[r2SCAN+rVV10+SOC] SnGe4Si7 (Cm, No. 8) (remark: doubtful: it includes the strain energy of another functional's geometry): heat of formation = 0.06 eV/atom
[r2SCAN meta-GGA] MnTaB2 (Amm2, No. 38), on the lattice of VMnB2: net spin moment = 0.44 μB per atom
[DFT (PBE)] Heusler Ni2MnGe, at 10 GPa: calculated energy band gap = 0.00 eV
[DFT (PBEsol)] W3S4Se2, isolated sheet: m_h* (harmonic average over directions) = 0.438 m₀
[DFT (PBEsol)] spinel Cr2CdS4 (Fd-3m, No. 227), -1% biaxial strain in the (001) plane: largest on-site spin moment = 2.906 Bohr magnetons; vs expt.: unstrained Cr2CdS4 (normal cubic spinel, Fd-3m): ordered moment 3 μB (single crystal, for Cr, 2 K, SQUID magnetometry)
[r2SCAN meta-GGA] Co2OS (P-6m2, No. 187), at 10 GPa: atomic volume = 9.8 Å^3/atom
[PBE+U] Fe6Ca2SrO12 (P-6, No. 174): atomic volume = 11.3 Å^3/atom
[DFT (PBEsol)] ordered Sn0.25Ge0.25Si0.5O2 (Cmm2, No. 35), -3% biaxial strain in the (001) plane, other dimensions held: electron effective mass = 0.36 m₀
[PBE+D3] LiSiNO (Pca2_1, No. 29), -2.4% uniaxial strain along [010]: electron effective mass = 0.49 m₀
[HSE06@PBE] SnBaGe3O9 (P-6c2, No. 188), +3.6% biaxial strain in the (10-10) plane: calculated direct band gap = 4.559 eV
[PET-OMat-S (machine-learned potential)] ordered SrZn2.5Cd2.5 (P-6m2, No. 187) (remark: without LO-TO splitting): highest phonon wavenumber at q = 0 (without LO–TO splitting) = 189 cm-1
[MACE-MPA-0 (machine-learned potential)] Co3CdMg2O6 (R3, No. 146) (remark: not the ground state): C44 = 34.63 GPa
[DFT (PBEsol)] wurtzite ZnSe (P63mc): density ρ = 5.369 g/cc, avg. NN distance r_NN = 2.437 angstrom, length of lattice vector a = 3.974 angstrom, c = 6.529 angstrom, avg. NN distance at the Se site (4 neighbors) = 2.439 angstrom; vs expt.: density 5.266 g/cm³ (wurtzite), a = 4.01, c = 6.54 Å (wurtzite)
[DFT (PBE)] SrMnNi2Au2 (Pnma): net spin moment = 0.76 μB per atom
[DFT (PBEsol)] rutile RuO2, at 6 GPa: atomic volume = 10.1 Å^3/atom; vs expt.: RuO2 (P42/mnm) at ambient pressure: volume 10.46 Å³/atom (diffraction)
[PBE+U] Mo2VSr4O12 (P-1, No. 2): net spin moment = 0.05 μB per atom